First-principles data

Calculations on PbZn4S3Se2 (C2/m) with r2SCAN meta-GGA yield a CBM effective mass of 0.19 m₀.

Calculations on the Rh-Pt-Al compound Rh3PtAl4 (Pmmm) with N12 yield an E_form of -1.0 eV/atom.

Calculations on ordered ZnS0.4Se0.2Te0.4 (I-4m2) with DFT (PBEsol) yield an atomic volume of 23 Å³ per atom.

With r2SCAN meta-GGA, we obtain for the Hf-Ta-Ni compound Hf3TaNi2 (Fmm2) an atomic volume of 17 Å³ per atom.

Calculations on iron cobalt germanide (Fe3Co4Ge) (P4/mmm) with r2SCAN meta-GGA yield a DOS within ~0.2 eV of EF of 0.263 states/eV per atom, a spin polarization near the Fermi level of 17.91 % and a largest on-site spin moment of 3.160 Bohr magnetons.

Calculations on Zn2GeSeS3 (Cm) with PET-MAD-S 1.6+D3(BJ) (machine-learned potential) yield a bulk modulus B of 47 GPa.

With DFT (PBEsol), we obtain for K2HfCl4Br2 (I4/m) (in the Rb2HfCl4Br2 lattice) a static dielectric constant κ of 9.

With DFT (PBEsol), we obtain for yttrium gold aluminum silicide (Y3AuAl3Si2) (P-62m) an E_form of -0.8 eV/atom.

With PET-OMAD-S (machine-learned potential), we obtain for Na3Ir3SeS5 (Cm) an E_form of -0.7 eV/atom.

With r2SCAN meta-GGA, we obtain for ordered Cd0.6Zn0.4S0.2Te0.8 (Cm) a lowest ω_opt(Γ) (< 0 if imaginary) of 33.00 cm⁻¹.

With HSE06 hybrid DFT, we obtain for strontium magnesium arsenide (Sr2MgAs2) (Cmc2_1) a computed bandgap of 1.8 eV.

With DFT-LDA, we obtain for hcp Ag (P63/mmc) (+2.25% shear strain between [0001] and [11-20]) a DOS within ~0.2 eV of EF of 0.276 states/eV per atom, a Fermi velocity averaged over the Fermi surface of 13.30 10⁵ m/s, an energy difference ΔE with respect to the unstrained lattice of 0.158 meV atom⁻¹ and a shear stress of 0.446 GPa.

With PBEsol+D3(BJ), we obtain for sodium scandium osmium hydride (NaScOsH6) (F-43m) (in the NaLaOsH6 lattice) a lowest ω_opt(Γ) (< 0 if imaginary) of 64.78 cm⁻¹, a mean clamped-ion dielectric constant of 6.342, a direction-averaged n(0) of 2.518 and a ne − no of 0.000.

With r2SCAN meta-GGA, we obtain for the Ba-Cd compound BaCd5 (P6/mmm) (in the BaAg5 lattice) (remark: doubtful) a DOS within ~0.2 eV of EF of 0.357 states/eV per atom.

Calculations on germanium oxide (Pna2_1) (under uniaxial strain of -1% in the [100] direction) with r2SCAN meta-GGA yield a computed bandgap of 4.4 eV. Experiment gives unstrained GeO2 (rutile, P42/mnm) a band gap of 4.68 eV (10 K, optical absorption).

With r2SCAN meta-GGA, we obtain for GaBP2 (P3m1) (+1.5% (0001) biaxial strain) an atomic volume of 16 Å³ per atom.